Calculated properties

Compound & Symmetry & System & experiment & Functional & Remark & Calculated band gap [eV] \\
\hline
Ir4NiAu & P4/mmm & - & - & LDA & - & 0.0 \\
thortveitite-type scandium pyrosilicate & - & - & - & HSE06 & - & 6.4 \\
Ba5SrS2Se4 & C2/m & - & - & LDA & - & 2.1 \\
orthorhombic AlGa$_{5}$N$_{6}$ & Cmmm, orthorhombic & biaxially strained by +2% in the (001) plane & - & HSE06 & - & 1.8 \\
Ag2Sb & Fm-3m & on the lattice of Rh2Sb & - & HSE06 & - & 0.0 \\
K3RbAg2Sb2 & Pm & - & - & HSE06 & - & 1.7 \\
monoclinic OsRb$_{2}$O$_{2}$F$_{4}$ & C2/m, monoclinic & - & - & LMBJ & - & 2.5 \\
tetragonal Pt$_{4}$Cu & I4/m, tetragonal & biaxially strained by -0.8% in the (001) plane & - & r2SCAN & - & 0.0 \\
triclinic In$_{6}$AsP$_{3}$Sb$_{2}$ & P1, triclinic & - & - & HSE06 & - & 0.5 \\
hexagonal Cu$_{3}$SrSi$_{2}$ & P6/mmm, hexagonal & at the lattice parameters of SrPt$_{3}$Si$_{2}$ & - & vdW-DF2 & - & 0.0 \\
rhombohedral ZnCd$_{4}$S$_{4}$Se & R3m, rhombohedral & biaxially strained by +1.2% in the (0001) plane & - & HISS+SOC & - & 2.4 \\
rhombohedral Cu$_{3}$IrHg$_{2}$ & R$\bar{3}$m, rhombohedral & - & - & HSE06 & - & 0.0 \\
BeMg3SeTeS2 & Cm & uniaxial [010] strain of -0.8% & - & r2SCAN & - & 3.1 \\
ZrRu2Sn & Fm-3m & - & - & HSE06 & doubtful & 0.5 \\
tetragonal AlBaSr$_{2}$ & P4mm, tetragonal & - & - & HISS & - & 0.0 \\
hexagonal Al$_{4}$SiC$_{4}$ & P6$_{3}$mc, hexagonal & +1.5% equibiaxial strain in (0001), other strain components zero & unstrained Al4SiC4 (hexagonal wurtzite-type Al4SiC4, P63mc): band gap = 2.5 eV (phase modulated spectroscopic ellipsometry) & DD-PBE0 & - & 2.0 \\